Calculated properties

r²SCAN run on MgBCH [Pca21, orthorhombic] finished: volume = 10 Å³/atom
r2SCAN with spin-orbit coupling run on HgCdGeTe4 [I-4, tetragonal] finished: split-off energy of the valence edge in r2SCAN = 0.770 eV, spin splitting at the valence edge in r2SCAN = 3 meV, Rashba coefficient of the valence edge in r2SCAN = 0.33 eV Å, spin splitting at the conduction edge in r2SCAN = 2 meV, Rashba coefficient of the conduction edge in r2SCAN = 0.31 eV Å
r²SCAN run on Ba3GeN [Pnma, orthorhombic] finished: density = 5.17 g/cm³, cohesive energy = 3.52 eV/atom, states at Fermi level = 0.893 per eV per atom
r²SCAN run on Ti2Ir2AlB2 [Cmmm, orthorhombic] finished: net moment = 0.0 μB/atom
a learned potential, quasi-harmonic to first order, on a structure that the potential relaxed and DFT didn't run on Mg2Ir4PdSiB2 [P4/mbm] finished: mean linear thermal expansion at 300 K by a learned potential = 8.6 10⁻⁶/K, mean linear thermal expansion from 300 to 1000 K by a learned potential = 9.5 10⁻⁶/K, mean Grüneisen parameter at 300 K by a learned potential = 2.11, thermal pressure coefficient at 300 K by a learned potential = 5.97 MPa/K, thermal expansion along a at 300 K by a learned potential = 8.6 10⁻⁶/K, thermal expansion along b at 300 K by a learned potential = 8.6 10⁻⁶/K
r2SCAN+rVV10 run on CsAgBrCl [P4/nmm, tetragonal] finished: density = 4.47 g/cm³, energy above competing phases = 16 meV/atom, cohesive energy = 3.06 eV/atom
r²SCAN run on InSeBr (indium selenobromide) [R3m, rhombohedral] finished: mean electron mass = 0.58 m_e
PET-MAD, harmonic (on a structure that the potential relaxed and DFT didn't) run on AuICl2 [R3m, rhombohedral] finished: lowest optical phonon at Γ (negative if imaginary) by a learned potential = 14 cm⁻¹, highest phonon at Γ without the LO shift by a learned potential = 335 cm⁻¹, lowest phonon among the waves that double the cell (negative if imaginary) by a learned potential = -4 cm⁻¹, top of the phonon spectrum by a learned potential = 335 cm⁻¹
r2SCAN+rVV10 run on Cs2PtS2 [Immm] finished: calculated Kane energy of the transition across the least direct gap = 0.14 eV
r²SCAN run on ScInPb2 [P4/mmm, tetragonal] finished: volume = 26 Å³/atom
r²SCAN run on Ir3Ge7-type trimolybdenum heptaantimonide finished: net moment = 0.0 μB/atom
r2SCAN+rVV10 run on HCl (hydrogen chloride) [P63/m, hexagonal] finished: volume = 19 Å³/atom; vs measured: HCl (Cmc21): volume = 19.77 Å³/atom (diffraction)
r²SCAN run on PdPS (palladium phosphide sulfide) [P21/c, monoclinic] finished: net moment = 0.0 μB/atom
r²SCAN run on Lu2PS [I41/amd, tetragonal] finished: phonon-limited resistivity at 300 K = 15 μΩ cm
HSE06 run on Pb(SCN)Cl [P-1] finished: calculated band gap = 3.6 eV
r2SCAN+rVV10 run on Li3TlCl6 [C2/m, monoclinic] finished: highest zone-centre line's slope with pressure = 9.19 cm⁻¹ per GPa, highest zone-centre line's Grüneisen parameter = 0.64, highest Raman-active line's slope with pressure = 11.41 cm⁻¹ per GPa, least Grüneisen parameter of a zone-centre line above 50 cm⁻¹ = 0.17, bulk modulus under hydrostatic pressure = 23 GPa, highest vibration at Γ, without the longitudinal shift = 332 cm⁻¹
r²SCAN run on ScTiTaO6 [P42nm, tetragonal] finished: energy above competing phases = 28 meV/atom
r2SCAN+rVV10 run on alpha-rubidium azide finished: highest vibration at Γ, without the longitudinal shift = 2104 cm⁻¹, scattering efficiency of the strongest Raman line between 120 and 400 cm⁻¹ = 394.5 10⁻⁹ per cm and steradian, scattering efficiency of all the Raman lines between 120 and 400 cm⁻¹, longitudinal ones aside = 773.1 10⁻⁹ per cm and steradian, share of the strongest Raman line between 120 and 400 cm⁻¹ in the spectrum's area = 39 %; vs measured: highest zone-centre phonon = 2008 cm⁻¹ (infrared)
r²SCAN run on Na5Sb2 [R-3m] finished: energy of formation = -0.5 eV/atom
r²SCAN run on rutile-type tantalum(IV) oxide finished: volume = 12 Å³/atom; vs measured: TaO2 (I41/a): volume = 11.31 Å³/atom (diffraction)
PBEsol with the coupling to phonons run on YRu [Pm-3m] finished: Sommerfeld coefficient γ = 4.09 mJ/(mol K²)
PBEsol, for the best-conducting or the mean polarisation run on BaMgTa2O6 [R3, rhombohedral], wavelength: 633, thickness: 200 (remark: above a zero of ε1 at 1.98 eV that is too damped to count) finished: energy of the lowest plasmon for the best-conducting or the mean polarisation = 13.51 eV
r²SCAN run on NaLaTiO4 [P4/nmm] finished: volume = 13 Å³/atom
PBE run on ZrCo2B2 [I4/mmm, tetragonal] finished: net moment = 0.0 μB/atom
r²SCAN run on Tl2PbP4O12 [I-4, tetragonal] finished: energy of formation = -2.1 eV/atom
the learned potential PET-MAD, at its own relaxed structure and not DFT's run on BaPtAs [P-6m2] finished: volume in a learned potential, at its own relaxed structure = 25.97 Å³ per atom, formation energy in a learned potential, at its own relaxed structures = -1.147 eV per atom, energy above rivals in a learned potential, at its own relaxed structures = 28 meV per atom
r²SCAN run on cubic strontium molybdenum trioxide [Pm-3m, cubic] finished: root-mean-square Fermi velocity = 4.40 10⁵ m/s
HSE06 run on NaCa2ScO4 [Fmm2, orthorhombic] finished: calculated least direct gap = 5.64 eV
an optimally tuned hybrid with spin-orbit coupling run on SrHfSeS2 [Pnma, orthorhombic] finished: calculated band gap = 1.6 eV
HSE06 run on CrVO4 [Cmmm] finished: calculated band gap = 0.0 eV; vs measured: CrVO4 (orthorhombic CrVO4-type (phase III), Cmcm): band gap = 2.62 eV (powder, 300 K, optical absorption)
HSE06 run on ordered CsGeI0.5Br2.5 [Pm, monoclinic] finished: calculated least direct gap = 1.26 eV, calculated band gap with spin-orbit coupling = 1.21 eV
r2SCAN+rVV10 run on CaGeN [P4/nmm, tetragonal], wavelength: 550, thickness: 20 finished: least plasma energy over polarisations = 1.72 eV, width of the clear window above the lowest plasmon = 0.00 eV, reflectance at 550 nm = 59 %, plasmonic quality −ε1/ε2 at 550 nm = 0.00, lightness L* = 81, redness a* = -3